Simulation summary

CuAl2O4 [Imma]
functional: r2SCAN+U
enthalpy of formation: -2.6 eV/atom
measured: CuAl2O4 (Fd-3m): formation enthalpy = -1824 kJ/mol (powder, DSC of the reaction with CO)

monoclinic LiAg2SbSeS3 [Cm, monoclinic]
functional: r2SCAN+rVV10
enthalpy of formation: -0.4 eV/atom

Pt2SbTe3 [P-3m1]
functional: r2SCAN
enthalpy of formation: -0.4 eV/atom

hexagonal BaHg6In14Se14 [P-6, hexagonal]
functional: r2SCAN+rVV10
enthalpy of formation: -0.5 eV/atom

rhombohedral MgMo6O12 [R-3, rhombohedral]
functional: r2SCAN
enthalpy of formation: -2.1 eV/atom

triclinic GeAs2O7 [P-1, triclinic]
functional: r2SCAN+rVV10
enthalpy of formation: -1.5 eV/atom

orthorhombic RhPt6Ge [Amm2, orthorhombic]
functional: r2SCAN
enthalpy of formation: -0.2 eV/atom

Li3VO4 [P-43m]
functional: r2SCAN+rVV10
enthalpy of formation: -2.5 eV/atom

tetragonal Mg3Rh6Ga2Bi [I4/mmm, tetragonal]
functional: r2SCAN
enthalpy of formation: -0.5 eV/atom

MnWO4 [C2/m]
functional: r2SCAN+U
enthalpy of formation: -2.2 eV/atom
measured: MnWO4 (P2/c): formation enthalpy = -1305.4 kJ/mol (298 K)

monoclinic MgHg2Te3 [Cc, monoclinic]
functional: r2SCAN+rVV10
enthalpy of formation: -0.4 eV/atom

ReBr3 [P21/m]
functional: r2SCAN+rVV10
enthalpy of formation: -0.4 eV/atom
measured: ReBr3 (phase not stated): formation enthalpy = -40 kcal/mol (single crystal, 298 K)

Ta2MoO6 [P-31m]
functional: r2SCAN+U+rVV10
enthalpy of formation: -2.7 eV/atom

Be2NiAl2GeO8 [P21/m]
functional: r2SCAN+U
enthalpy of formation: -2.7 eV/atom

orthorhombic Cu3PO4 [Pmn21, orthorhombic]
functional: r2SCAN+U+rVV10
enthalpy of formation: -1.4 eV/atom

orthorhombic BaRu2Ga8 [Pbam, orthorhombic]
functional: r2SCAN
enthalpy of formation: -0.4 eV/atom

monoclinic Tl2Ba5Mn5(SO4)12 [P2, monoclinic]
functional: r2SCAN+U
enthalpy of formation: -2.0 eV/atom

monoclinic Mg5Cd24SiSe30 [C2, monoclinic]
functional: HSEsol
enthalpy of formation: -0.8 eV/atom

monoclinic K4Sc2S5 [P21/c, monoclinic]
functional: r2SCAN+rVV10
enthalpy of formation: -1.8 eV/atom

tetragonal SrMgTe2 [I4/mcm, tetragonal]
functional: r2SCAN+rVV10
enthalpy of formation: -1.4 eV/atom

orthorhombic Nb2MoCN2 [Amm2, orthorhombic]
functional: PBEsol
enthalpy of formation: -0.9 eV/atom

hexagonal YScAl [P63/mmc, hexagonal]
functional: r2SCAN
enthalpy of formation: -0.3 eV/atom

rhombohedral Rb2Ba2Ca3H12 [R-3, rhombohedral]
functional: r2SCAN
enthalpy of formation: -0.5 eV/atom

YCrO3 [Pnma]
functional: r2SCAN+U
enthalpy of formation: -3.2 eV/atom

α-Zn2V2O7 [C2/c, monoclinic]
functional: r2SCAN
enthalpy of formation: -2.2 eV/atom

orthorhombic LiTlZn2O4 [Pmn21, orthorhombic]
functional: r2SCAN+rVV10
enthalpy of formation: -1.5 eV/atom

ScTi8B18 [P6/mmm]
functional: r2SCAN
enthalpy of formation: -1.1 eV/atom

trigonal Al2UO6 [P-31m, trigonal]
functional: r2SCANh
enthalpy of formation: -3.3 eV/atom

rhombohedral BaLaTe2 [R-3m, rhombohedral]
functional: r2SCAN+rVV10
enthalpy of formation: -1.9 eV/atom

KHg4Ga5Se6S6 [P1]
functional: r2SCAN
enthalpy of formation: -0.7 eV/atom

monoclinic ordered Ni4Zn3Sn0.5Ge0.5 [C2/m, monoclinic]
functional: r2SCAN
enthalpy of formation: -0.2 eV/atom

tetragonal CuGaPb2 [I4/mcm, tetragonal]
functional: r2SCAN
enthalpy of formation: 0.1 eV/atom